[DFT-HSE06] SrNi2V2O8 [R-3], neutral V vacancy, 52-atom cell, from the pure elements (remark: doubtful: it includes the strain energy of another functional's geometry): defect formation energy = 12.56 eV
[DFT-r2SCAN] Sr3In4Ge2 [C2/m], (110)-oriented surface, 8.6 Å thin film: surface energy = 0.71 J m⁻²
[DFT-HSE06] PbSnO3 [R-3c], (11-20) surface, 8.7 Å film: mean distance to the closest neighbouring atom = 2.100 angstrom, distance between the top and bottom atomic planes of the slab = 7.884 angstrom, separation of the closest pair of atoms = 1.941 angstrom
[DFT-r2SCAN] TiTe (titanium monotelluride) [Pnma], substitutional P impurity at the Te site (P_Te), 1 in every 16 substituted: substitution energy E_sub = -0.51 eV
[DFT-r2SCAN] bowieite (rhodium(III) sulfide): lattice constant a = 8.513 angstrom, b-axis lattice constant = 6.005 angstrom, c-axis lattice parameter = 6.164 angstrom; vs experiment: a = 8.462, b = 5.985, c = 6.138 Å (diffraction, on the paper's own axes)
[DFT-r2SCAN] AuAgIn [I4mm], (110)-oriented surface, 7.6 Å thin film: surface energy = 0.52 J m⁻²
[DFT-PBEsol] Ga3AlP2As2 [Pm]: computed maximum gap around the Fermi energy = 1.213 eV, computed HOMO-LUMO energy gap ΔE_HL = 1.213 eV
[r2SCAN+SOC] ordered IrIn0.5Ga0.5 [P4/mmm]: density of states within about 0.2 eV of the Fermi energy = 0.301 states/eV per atom, mean Fermi speed = 7.290 10⁵ m/s
[DFT-r2SCAN] Zr4Ag [I4/m]: density of states within about 0.2 eV of the Fermi energy = 0.925 states/eV per atom
[r2SCAN+rVV10] W3MoS6Se2 [P-6m2]: lattice constant a = 3.202 angstrom, c-axis lattice parameter = 25.28 angstrom
[DFT-PBEsol] WMo3Se3Te5 [P1]: computed maximum gap around the Fermi energy = 0.678 eV, computed HOMO-LUMO energy gap ΔE_HL = 0.678 eV
[rMS-RPBEl] Ru2Co2NiSi10 [C2/m], (110)-oriented surface, 9.1 Å thin film: density of states within about 0.2 eV of the Fermi energy = 0.373 states/eV per atom
[r2SCAN+SOC] Hf5Ge3N [P63/mcm], neutral C interstitial defect (C_i), supercell size: 36 atoms: density of states within about 0.4 eV of the Fermi energy = 0.354 states/eV per atom
[vdW-DF3-opt2] Ta3W3Mo2 [Immm]: density of states within about 0.2 eV of the Fermi energy = 0.470 states/eV per atom
[HLE16] CsKNaP [P-3m1]: direction-averaged hole mass m_h (harmonic mean) = 1.614 m₀
[DFT-r2SCAN] Ru2Al3 [I4/mmm], substitutional Ti impurity at the Ru site (Ti_Ru), 1 in every 10 substituted: density of states within about 0.4 eV of the Fermi energy = 0.258 states/eV per atom
[DFT (LDA)] RbTlS [P3m1], substitutional Se impurity at the S site (Se_S), 1 in every 9 substituted (remark: doubtful: it includes the strain energy of another functional's geometry): substitution energy E_sub = 0.17 eV
[DFT-PBEsol] NaN3 (sodium azide) [R-3m], neutral native Na interstitial (Na_i), N-rich environment, 32 atoms per supercell: defect formation energy = 2.30 eV
[r2SCAN+SOC] SrPt2GaGe [P4/nmm], neutral native Ga interstitial (Ga_i), relative to the pure elements, supercell of 30 atoms (remark: doubtful: it includes the strain energy of another functional's geometry): defect formation energy = 1.29 eV
[HSE06+D3(BJ)] W2TiMoS8 [Pmm2], neutral vacancy on the S sublattice (V_S) (next to 1 Mo and 2 W), supercell size: 24 atoms: density of states within about 0.4 eV of the Fermi energy = 0.192 states/eV per atom
[DFT-PBEsol] Co2Ag [P-3m1], (10-10) surface, 9.1 Å film: work function φ = 4.83 eV
[r2SCAN+rVV10] ICl [Cmcm], Se substituting for I, 1 in 16: net spin magnetisation per cell = 1 μB, highest spin moment of any atom = 0.532 μB
[r2SCAN+SOC] LaIn3Bi2 [C2/c], (001)-oriented surface, 13.8 Å thin film (remark: doubtful: it includes the strain energy of another functional's geometry): surface energy = 0.28 J m⁻²
[WC] VNbO4 [I41/a], (001)-oriented surface, 12.6 Å thin film: total magnetic moment per atom = 0.33 μB/atom